First-principles data

According to r2SCAN, cubic PbS2 (Fd-3m) has a r2SCAN phonon thermal conductivity in the a direction at 300 K from Boltzmann transport theory of 2.93 W m-1 K-1, a lattice thermal conductivity along the b axis at 300 K (BTE, r2SCAN) of 2.93 W m-1 K-1, a κph ∥ c (300 K, BTE, r2SCAN) of 2.93 W m-1 K-1, a phonon mean free path at 50% cumulative lattice thermal conductivity at 300 K (BTE, r2SCAN) of 38.4 nm, an average lattice thermal conductivity κL at 300 K without isotope scattering (Boltzmann transport equation, r2SCAN) of 2.93 W m-1 K-1 and a 4-phonon to total scattering rate ratio for heat-carrying modes (phonon BTE, r2SCAN, 300 K) of 7.5 %. At the r²SCAN+rVV10 level, orthorhombic Mg2HgSeS2 (Cmc21) shows a r2SCAN phonon thermal conductivity in the a direction at 300 K from Boltzmann transport theory of 1.24 W m-1 K-1, a lattice thermal conductivity along the b axis at 300 K (BTE, r2SCAN) of 1.94 W m-1 K-1, a κph ∥ c (300 K, BTE, r2SCAN) of 2.38 W m-1 K-1, a phonon mean free path at 50% cumulative lattice thermal conductivity at 300 K (BTE, r2SCAN) of 10.8 nm, an average lattice thermal conductivity κL at 300 K without isotope scattering (Boltzmann transport equation, r2SCAN) of 1.89 W m-1 K-1 and a 4-phonon to total scattering rate ratio for heat-carrying modes (phonon BTE, r2SCAN, 300 K) of 26.2 %. According to r2SCAN, tetragonal Ba3Hf2O7 (I4/mmm) has a r2SCAN phonon thermal conductivity in the a direction at 300 K from Boltzmann transport theory of 5.12 W m-1 K-1, a lattice thermal conductivity along the b axis at 300 K (BTE, r2SCAN) of 5.12 W m-1 K-1, a κph ∥ c (300 K, BTE, r2SCAN) of 2.70 W m-1 K-1, a phonon mean free path at 50% cumulative lattice thermal conductivity at 300 K (BTE, r2SCAN) of 17.7 nm, an average lattice thermal conductivity κL at 300 K without isotope scattering (Boltzmann transport equation, r2SCAN) of 4.32 W m-1 K-1 and a 4-phonon to total scattering rate ratio for heat-carrying modes (phonon BTE, r2SCAN, 300 K) of 14.4 %. According to r2SCAN, Zn2GeSiN4 (P21) has a r2SCAN phonon thermal conductivity in the a direction at 300 K from Boltzmann transport theory of 43.90 W m-1 K-1, a lattice thermal conductivity along the b axis at 300 K (BTE, r2SCAN) of 53.07 W m-1 K-1, a κph ∥ c (300 K, BTE, r2SCAN) of 46.09 W m-1 K-1, a phonon mean free path at 50% cumulative lattice thermal conductivity at 300 K (BTE, r2SCAN) of 524.3 nm, an average lattice thermal conductivity κL at 300 K without isotope scattering (Boltzmann transport equation, r2SCAN) of 50.28 W m-1 K-1 and a 4-phonon to total scattering rate ratio for heat-carrying modes (phonon BTE, r2SCAN, 300 K) of 3.5 %. According to r²SCAN+rVV10, Cd4BeTe5 (I-4) has a r2SCAN phonon thermal conductivity in the a direction at 300 K from Boltzmann transport theory of 3.80 W m-1 K-1, a lattice thermal conductivity along the b axis at 300 K (BTE, r2SCAN) of 3.80 W m-1 K-1, a κph ∥ c (300 K, BTE, r2SCAN) of 3.26 W m-1 K-1, a phonon mean free path at 50% cumulative lattice thermal conductivity at 300 K (BTE, r2SCAN) of 175.3 nm, an average lattice thermal conductivity κL at 300 K without isotope scattering (Boltzmann transport equation, r2SCAN) of 3.65 W m-1 K-1 and a 4-phonon to total scattering rate ratio for heat-carrying modes (phonon BTE, r2SCAN, 300 K) of 18.0 %. According to r2SCAN, tetragonal MgGa2SiAs4 (I-42m) has a r2SCAN phonon thermal conductivity in the a direction at 300 K from Boltzmann transport theory of 21.41 W m-1 K-1, a lattice thermal conductivity along the b axis at 300 K (BTE, r2SCAN) of 21.41 W m-1 K-1, a κph ∥ c (300 K, BTE, r2SCAN) of 20.64 W m-1 K-1, a phonon mean free path at 50% cumulative lattice thermal conductivity at 300 K (BTE, r2SCAN) of 230.0 nm, an average lattice thermal conductivity κL at 300 K without isotope scattering (Boltzmann transport equation, r2SCAN) of 21.41 W m-1 K-1 and a 4-phonon to total scattering rate ratio for heat-carrying modes (phonon BTE, r2SCAN, 300 K) of 9.3 %. According to r2SCAN, monoclinic LaP2 (Cc) has a r2SCAN phonon thermal conductivity in the a direction at 300 K from Boltzmann transport theory of 3.02 W m-1 K-1, a lattice thermal conductivity along the b axis at 300 K (BTE, r2SCAN) of 2.66 W m-1 K-1, a κph ∥ c (300 K, BTE, r2SCAN) of 3.11 W m-1 K-1, a phonon mean free path at 50% cumulative lattice thermal conductivity at 300 K (BTE, r2SCAN) of 74.3 nm, an average lattice thermal conductivity κL at 300 K without isotope scattering (Boltzmann transport equation, r2SCAN) of 2.96 W m-1 K-1 and a 4-phonon to total scattering rate ratio for heat-carrying modes (phonon BTE, r2SCAN, 300 K) of 2.7 %. At the r2SCAN level, CaInON (Pca21) shows a r2SCAN phonon thermal conductivity in the a direction at 300 K from Boltzmann transport theory of 15.93 W m-1 K-1, a lattice thermal conductivity along the b axis at 300 K (BTE, r2SCAN) of 11.79 W m-1 K-1, a κph ∥ c (300 K, BTE, r2SCAN) of 21.11 W m-1 K-1, a phonon mean free path at 50% cumulative lattice thermal conductivity at 300 K (BTE, r2SCAN) of 40.1 nm, an average lattice thermal conductivity κL at 300 K without isotope scattering (Boltzmann transport equation, r2SCAN) of 16.46 W m-1 K-1 and a 4-phonon to total scattering rate ratio for heat-carrying modes (phonon BTE, r2SCAN, 300 K) of 4.3 %. According to r2SCAN, tetragonal ordered PtSe0.5S0.5 (P-4m2) has a r2SCAN phonon thermal conductivity in the a direction at 300 K from Boltzmann transport theory of 51.55 W m-1 K-1, a lattice thermal conductivity along the b axis at 300 K (BTE, r2SCAN) of 51.55 W m-1 K-1, a κph ∥ c (300 K, BTE, r2SCAN) of 43.54 W m-1 K-1, a phonon mean free path at 50% cumulative lattice thermal conductivity at 300 K (BTE, r2SCAN) of 225.0 nm, an average lattice thermal conductivity κL at 300 K without isotope scattering (Boltzmann transport equation, r2SCAN) of 49.90 W m-1 K-1 and a 4ph share of heat-carrying phonon scattering at T = 300 K in r2SCAN of 8.8 %. According to r2SCAN, LiY2AlO (P4/mmm) (remark: without scattering by electrons; metallic, and in good metals electrons carry most of the heat; the lattice part leaves out scattering by electrons, so may be too high) has a r2SCAN phonon thermal conductivity in the a direction at 300 K from Boltzmann transport theory of 11.25 W m-1 K-1, a lattice thermal conductivity along the b axis at 300 K (BTE, r2SCAN) of 11.25 W m-1 K-1, a κph ∥ c (300 K, BTE, r2SCAN) of 8.34 W m-1 K-1, an average lattice thermal conductivity κL at 300 K without isotope scattering (Boltzmann transport equation, r2SCAN) of 10.33 W m-1 K-1 and a phonon thermal conductivity κph in the direction where it is highest, from the Boltzmann equation with r2SCAN at 300 K of 11.25 W m-1 K-1. According to r2SCAN, Sr6YSc(BO3)6 (R-3) has a r2SCAN phonon thermal conductivity in the a direction at 300 K from Boltzmann transport theory of 1.54 W m-1 K-1, a lattice thermal conductivity along the b axis at 300 K (BTE, r2SCAN) of 1.54 W m-1 K-1, a κph ∥ c (300 K, BTE, r2SCAN) of 1.83 W m-1 K-1, a phonon mean free path at 50% cumulative lattice thermal conductivity at 300 K (BTE, r2SCAN) of 15.4 nm, an average lattice thermal conductivity κL at 300 K without isotope scattering (Boltzmann transport equation, r2SCAN) of 1.65 W m-1 K-1 and a 4-phonon to total scattering rate ratio for heat-carrying modes (phonon BTE, r2SCAN, 300 K) of 12.5 %. According to r²SCAN+rVV10, tetragonal Rb2MgGeTe4 (I-42m) has a r2SCAN phonon thermal conductivity in the a direction at 300 K from Boltzmann transport theory of 0.82 W m-1 K-1, a lattice thermal conductivity along the b axis at 300 K (BTE, r2SCAN) of 0.82 W m-1 K-1, a κph ∥ c (300 K, BTE, r2SCAN) of 1.70 W m-1 K-1, a phonon mean free path at 50% cumulative lattice thermal conductivity at 300 K (BTE, r2SCAN) of 12.2 nm, an average lattice thermal conductivity κL at 300 K without isotope scattering (Boltzmann transport equation, r2SCAN) of 1.13 W m-1 K-1 and a 4-phonon to total scattering rate ratio for heat-carrying modes (phonon BTE, r2SCAN, 300 K) of 10.7 %. At the r2SCAN level, ilmenite-type ZnSnO3 (R-3) shows a r2SCAN phonon thermal conductivity in the a direction at 300 K from Boltzmann transport theory of 7.61 W m-1 K-1, a lattice thermal conductivity along the b axis at 300 K (BTE, r2SCAN) of 7.61 W m-1 K-1, a κph ∥ c (300 K, BTE, r2SCAN) of 5.88 W m-1 K-1, a phonon mean free path at 50% cumulative lattice thermal conductivity at 300 K (BTE, r2SCAN) of 46.1 nm, an average lattice thermal conductivity κL at 300 K without isotope scattering (Boltzmann transport equation, r2SCAN) of 7.12 W m-1 K-1 and a 4-phonon to total scattering rate ratio for heat-carrying modes (phonon BTE, r2SCAN, 300 K) of 12.3 %. According to r2SCAN, tetragonal ordered Ge0.5Si0.5S2 (I-4) has a r2SCAN phonon thermal conductivity in the a direction at 300 K from Boltzmann transport theory of 8.28 W m-1 K-1, a lattice thermal conductivity along the b axis at 300 K (BTE, r2SCAN) of 8.28 W m-1 K-1, a κph ∥ c (300 K, BTE, r2SCAN) of 11.09 W m-1 K-1, a phonon mean free path at 50% cumulative lattice thermal conductivity at 300 K (BTE, r2SCAN) of 49.5 nm, an average lattice thermal conductivity κL at 300 K without isotope scattering (Boltzmann transport equation, r2SCAN) of 9.42 W m-1 K-1 and a 4-phonon to total scattering rate ratio for heat-carrying modes (phonon BTE, r2SCAN, 300 K) of 10.4 %. At the r2SCAN level, scheelite LuVO4 shows a r2SCAN phonon thermal conductivity in the a direction at 300 K from Boltzmann transport theory of 6.73 W m-1 K-1, a lattice thermal conductivity along the b axis at 300 K (BTE, r2SCAN) of 6.73 W m-1 K-1, a κph ∥ c (300 K, BTE, r2SCAN) of 5.42 W m-1 K-1, a phonon mean free path at 50% cumulative lattice thermal conductivity at 300 K (BTE, r2SCAN) of 34.2 nm, an average lattice thermal conductivity κL at 300 K without isotope scattering (Boltzmann transport equation, r2SCAN) of 6.30 W m-1 K-1 and a 4-phonon to total scattering rate ratio for heat-carrying modes (phonon BTE, r2SCAN, 300 K) of 2.8 %. In the lab, LuVO4 (zircon type, I41/amd) shows a thermal conductivity of 7.96 W/(m K) (along a) and a thermal conductivity of 9.77 W/(m K) (along c). At the r2SCAN level, monoclinic Li2TiO3 shows a r2SCAN phonon thermal conductivity in the a direction at 300 K from Boltzmann transport theory of 3.11 W m-1 K-1, a lattice thermal conductivity along the b axis at 300 K (BTE, r2SCAN) of 3.48 W m-1 K-1, a κph ∥ c (300 K, BTE, r2SCAN) of 2.30 W m-1 K-1, a phonon mean free path at 50% cumulative lattice thermal conductivity at 300 K (BTE, r2SCAN) of 7.5 nm, an average lattice thermal conductivity κL at 300 K without isotope scattering (Boltzmann transport equation, r2SCAN) of 2.99 W m-1 K-1 and a 4-phonon to total scattering rate ratio for heat-carrying modes (phonon BTE, r2SCAN, 300 K) of 23.7 %. Experimentally, it has a thermal conductivity of 3 W/(m K) (polycrystal, 300 K, laser flash diffusivity and heat capacity).